Calculated properties

K3TaNb2O9 (space group P4mm, No. 99) | PET-OMat-S (machine-learned potential) | V/N 13.5 Å^3/atom
SnSi2 (space group P3m1) | GGA-PBEsol | V/N 24.3 Å^3/atom
Cs2SnPbCl3Br3 (space group Pm), at 1.5 GPa | GGA-PBE | V/N 35.9 Å^3/atom
ZrTi3O8 (space group C222) | GFN1-xTB (tight binding) | V/N 10.8 Å^3/atom
NaH2OCl (space group Cmcm, No. 63), P = 3 GPa | GGA-PBEsol | V/N 12.4 Å^3/atom
LiNbO3 (space group P21/c, No. 14), uniaxial strain ∥ [010]: -1.5% | PET-MAD-S 1.6 (machine-learned potential) | V/N 11.9 Å^3/atom; vs expt.: unstrained LiNbO3 (R3c): volume 10.62 Å³/atom (300 K, diffraction)
CoAg2Cu (space group Pmm2, No. 25), biaxial ε_∥ = +3%, (001) plane | GGA-PBEsol | V/N 14.4 Å^3/atom
ReNbTe4 (space group P3m1, No. 156), P = 6 GPa | rev-vdW-DF2 | V/N 23.0 Å^3/atom